First-principles data

Within r²SCAN+rVV10 with the gap of HSE06, with independent particles, AlIn3Na4Te8 (P-4, No. 81) is found to have a film k at 248 nm of 1.62 and a thin-film refractive index (n) at λ = 248 nm of 2.72. Within r²SCAN+rVV10, the (110) surface of Bi2Sb (I4/mmm) is found to have a surface formation energy of 0.38 J m⁻². As measured, GeS2 (I-42d) has a volume of 22.88 Å³/atom (diffraction). Within r2SCAN, germanium(IV) sulfide (I-42d, No. 122) is found to have an atomic volume of 24.2 Å3/atom. Experiment gives ScN (Fm-3m) an electronic permittivity of 8.3 (film, spectroscopic ellipsometry). Within r²SCANh, cubic scandium mononitride is found to have a clamped-ion dielectric permittivity ε(∞) of 8.92, a min ω_opt(Γ) of 306 1/cm and a maximum phonon frequency ω_max at Γ (with NAC) of 684 1/cm. Within r2SCAN, the WMnCs2N4(010) surface (Cm, No. 8) is found to have a valence band maximum below the vacuum level of 2.16 eV. Within r2SCAN, ReV (Pm-3m, No. 221) is found to have a G of 154 GPa and a Young's modulus (Y) of 395 GPa. Within PBEsol, D019 Ti3In (P63/mmc) is found to have an atomic volume of 17.5 Å3/atom. In the lab, MoO3 (Pnma) shows a formation enthalpy of -770 kJ/mol (298 K). Within r²SCAN+U, α-molybdic oxide is found to have an E_f of -1.87 eV atom⁻¹. lead metastannate (R-3, No. 148) was studied in r²SCAN+rVV10, where its bulk modulus K equals 48 GPa. Within SCAN, TcLiO2 (R-3m, No. 166) is found to have an atomic volume of 8.7 Å3/atom. TiV3Ge2Si6 (C222) (spin-orbit: if heavy) was studied in linear response in r²SCAN, where its λ_e-ph equals 0.28. the BeNi4Si(101) surface (C2/m, No. 12) (spin polarization neglected) was studied in r2SCAN, where its surface formation energy equals 2.13 J m⁻². As measured, La2W3O12 (C2/c) has a formation enthalpy of -4540 kJ/mol. La2W3O12 (C222) was studied in r²SCAN0, where its E_f equals -2.69 eV atom⁻¹. Be2CuPt (Fm-3m, No. 225) was studied in r²SCAN+rVV10, where its atomic volume equals 10.5 Å3/atom. Within r²SCAN, from the optical spectrum, Y16Cu2P8S7 (P-3m1) is found to have a conduction-electron plasma energy of 4.09 eV. Within HSE06, AgAlSeS (Cc) is found to have a calculated minimum direct energy gap of 2.68 eV, a calculated band gap in the presence of spin-orbit coupling of 2.66 eV, a ρ of 4.43 g cm⁻³ and an energy relative to competing phases of 4 meV atom⁻¹.